| crystal | space group | functional | result | lab value |
|---|---|---|---|---|
| Ba₄AuN | Cmcm, No. 63 | r2SCAN | absorption of a small sphere in water (400 to 700 nm) 27 μm²/μm³; absorption of a small sphere in water (700 to 1350 nm) 17 μm²/μm³ | - |
| palladium diphosphide | Pa3̄, No. 205 | r2SCAN | electron effective mass 0.16 m_e | - |
| skippenite (Bi₂TeSe₂) | - | HSE06 | computed band gap 1.20 eV | Bi2TeSe2 (alloy, R-3m): band gap = 0.25 eV (ARPES at 10-80 K) |
| Hf₃CBi₂ | Immm, No. 71 | r2SCAN+rVV10 | wavelength (dip in reflectance) 690 nm; reflectance (dip in reflectance) 42 % | - |
| VMn2Rh | P4/mmm | r2SCAN | volume 13.7 Å³/atom | - |
| La₂Au₃Al₆ | P6̄2m, No. 189 | r2SCAN | interband ε2 (3 eV) 17; interband ε2 (5 eV) 6.7 | - |
| Sc₂Ni₉Al | P4/mmm, No. 123 | r2SCAN | bulk modulus 173 GPa | - |
| Cu₂HgSnSe₂S₂ | Fmm2, No. 42 | r2SCAN | gap slope with pressure 7.1 meV/GPa; computed gap slope with log volume -0.46 eV; computed least direct gap slope with log volume -0.61 eV; hydrostatic bulk modulus 65.1 GPa | - |
| WMoCr₁₄ | P4/mmm, No. 123 | r2SCAN | mean Bader basin volume (W) 18.7 Å³; mean Bader basin volume (Mo) 17.1 Å³; mean Bader basin volume (Cr) 12.6 Å³ | - |
| LaNiPuO₆ | P3̄1c, No. 163 | r2SCAN+U | quadrupole coupling size (Ni) 2.45 MHz; highest NQR line (Ni) 1.23 MHz; field gradient Vzz (O) 4.34 ×10²¹ V/m²; field gradient's asymmetry (O) 0.81; quadrupole coupling size (O) 2.69 MHz; highest NQR line (O) 0.734 MHz | - |
| Sc₄Co₃Au | P4/mmm, No. 123 | r2SCAN | states at the Fermi level 0.40 per eV per atom | - |
| KMn(HCO2)3 | C2/c | r2SCAN+U | electron mass (at 7° from [101]) 4.5 m_e; electron mass (along b) 14 m_e; electron mass (at 23° from c) 22 m_e | - |